First-principles data

Au2YSi2 (#139) by optPBE-vdW -> volume 18.9 Å3/atom
Ni2SiO4 (#227), (111) in-plane biaxial strain of +1.5% by r2SCAN0 -> max. atomic spin moment m_s 1.760 μB [experimental value: unstrained Ni2SiO4 (Pnma): ordered moment 2.03 μB (for Ni, 2 K, neutron powder diffraction)]
β-CuCNS (#160) by PBEsol (remark: without LO-TO splitting) -> highest-frequency Γ mode without LO–TO splitting 2191 cm^-1 [experimental value: highest zone-centre phonon 2173 cm⁻¹ (3-layer polytype, powder, Raman)]
6H-SiC, (10-10) in-plane biaxial strain of -0.5% by PBEsol -> calculated E_g (direct) 3.008 eV [experimental value: unstrained SiC (cubic, F-43m): smallest direct gap 6.0 eV (300 K)]